## IrCu (space group P6̄m2), under uniaxial strain of -2.25% in the [11̄00] direction, other dimensions fixed
LDA results
computed band gap: 0.00 eV

## KBe₂BO₃F₂ (space group R32)
HSE06@PBE results
computed band gap: 8.03 eV
experiment: optical gap = 8.43 eV (UV absorption edge)

## Nb₃Mo₃PtAl (space group Pmm2), uniaxially strained by -2% along [100]
PW91 results
computed band gap: 0.00 eV

## ScLuAl₂O₆ (space group I4̄2m)
HSEsol results
computed band gap: 4.71 eV

## Na2InScF6 (space group Fm-3m)
HSEsol results
computed band gap: 3.27 eV

## Y₃ScIn₂N₆ (space group Pmmm), +2% biaxial strain parallel to (001)
HSE06 results
computed band gap: 1.19 eV

## InAl₃AsSb₃ (space group Cm)
HSE06@PBE results
computed band gap: 0.91 eV

## GaAlO₃ (space group R3̄), R3̄-type order, 25% pairs of dissimilar atoms
GLLB-SC results
computed band gap: 6.27 eV
experiment: GaAlO3 (alloy, R-3c): band gap = 6.45 eV (film, XPS energy-loss onset)

## CaZn₃O₄ (space group R3m)
PBE results
computed band gap: 1.02 eV

## ScSbSe₂Te, 2D form
PW91 results
computed band gap: 1.15 eV

## ZrTi2MoN4 (space group R3m), +3.38% shear strain between [0001] and [1-100]
PBE results
computed band gap: 0.00 eV

## HfAsI (space group P3m1), +2% biaxial strain parallel to (0001)
LDA results
computed band gap: 1.20 eV

## CoP (cobalt monophosphide) (space group P6̄m2)
r2SCAN results
computed band gap: 0.00 eV

## KCuTiN2 (space group P-4m2)
RPBE results
computed band gap: 1.16 eV

## LuOCl (lutetium oxychloride) (space group P4/nmm)
r2SCAN+rVV10 results
computed band gap: 5.53 eV

## Cr₂CoPb (space group Fm3̄m)
PBE results
computed band gap: 0.00 eV

## InCu₃O₂ (space group P2), +2.4% biaxial strain parallel to (001)
PBE results
computed band gap: 0.00 eV

## BaAl2TiO6 (space group P4/mmm)
PBEsol results
computed band gap: 0.42 eV

## CdZnS₂ (space group P3m1)
PBE+D3+U results
computed band gap: 1.46 eV

## BAl₃As₄ (space group P4̄m2)
GW (G₀W₀@PBE) results
computed band gap: 1.52 eV

## zinc-blende AlP (space group F-43m)
GW (G₀W₀@PBEsol) results
computed band gap: 2.35 eV
experiment: band gap = 2.45 eV (300 K)

## MnCuZnAl (space group P4mm)
LDA results
computed band gap: 0.00 eV

## Au₃In₄Sn₂ (space group P3m1)
PBEsol results
computed band gap: 0.00 eV

## VReS₄, 2D form, uniaxial Δa/a0 = +1.5%, with a the shortest lattice vector
HSE06 results
computed band gap: 1.57 eV

## AlBN₂ (space group Pmc2₁)
GW (G₀W₀@PBE) results
computed band gap: 5.49 eV

## ZrGeSiO₆ (space group P2), under 10 GPa pressure
HSE06@PBE results
computed band gap: 6.42 eV

## Sr₂ZrTiO₆ (space group Fm3̄m)
HSEsol results
computed band gap: 3.81 eV

## cubic Na3SbSe4 (space group I-43m)
LDA results
computed band gap: 0.78 eV

## VTaNb₂N₄ (space group P3m1), P3m1-type order, 14% pairs of dissimilar atoms
LAK results
computed band gap: 0.00 eV

## CdZnSe₂ (space group P3m1)
optB88-vdW results
computed band gap: 0.66 eV
experiment: CdZnSe2 (alloy, F-43m): band gap = 2.1 eV (experimental value quoted from Adachi's 2009 compilation)

## HfPtS₄ (space group P2/m)
HSE06@PBE results
computed band gap: 1.30 eV

## SnSi3C4 (space group Pmm2)
PBEsol results
computed band gap: 0.84 eV